DFT results

formula, space group, system, experimental value, theory, remark, highest-frequency Γ mode without LO–TO splitting [1/cm]
wurtzite gallium(III) nitride, No. 186, (0001) plane strained biaxially by -0.75%, "unstrained GaN (P63mc): highest zone-centre phonon 692 cm⁻¹ (300 K, inelastic x-ray scattering)", GGA-PBEsol, without LO-TO splitting, 684